Calculated properties

TaMo$_{3}$S$_{5}$Se$_{3}$ (space group P3m1), +1% biaxial strain in the (0001) plane; r2SCAN+D3(BJ); volume 19.5 Å3/atom
rock-salt ZrN; PET-OMAD-S (machine-learned potential); volume 11.8 Å3/atom; vs measured: volume 11.99 Å³/atom (diffraction)
awaruite (FeNi$_{3}$); DFT (PBEsol); volume 10.6 Å3/atom; vs measured: volume 11.14 Å³/atom (diffraction)
Au$_{2}$AgSn (space group P-6m2); DFT (PBEsol); volume 21.1 Å3/atom
Na2KS3 (space group Amm2), +2.25% uniaxial strain along [100]; PET-OMAD-S (machine-learned potential); volume 25.0 Å3/atom
BaSrOSe (space group P4/mmm), at 2 GPa; DFT (PBEsol); volume 25.7 Å3/atom
Ba$_{2}$BiNbO$_{6}$ (space group Amm2); DFT (PBEsol); volume 16.6 Å3/atom
W$_{2}$Mo$_{2}$S$_{5}$Te$_{3}$ (space group Cm); PBE+D3(BJ); volume 20.8 Å3/atom
raspite (PbWO4) (space group P21/c); PET-OMat-S (machine-learned potential); volume 16.0 Å3/atom; vs measured: volume 14.89 Å³/atom (diffraction)
MgAgB$_{2}$ (space group P-6m2), at 6 GPa; PBE+D4; volume 11.7 Å3/atom
ZrTiCo$_{2}$As$_{2}$ (space group P-4m2); PET-OMat-S+D3(BJ) (machine-learned potential); volume 15.1 Å3/atom
Li$_{2}$AuSn (space group F-43m), -2.4% biaxial strain in the (111) plane; SevenNet-l3i5 (machine-learned potential); volume 17.1 Å3/atom; vs measured: unstrained Li2AuSn (F-43m): volume 16.68 Å³/atom (diffraction)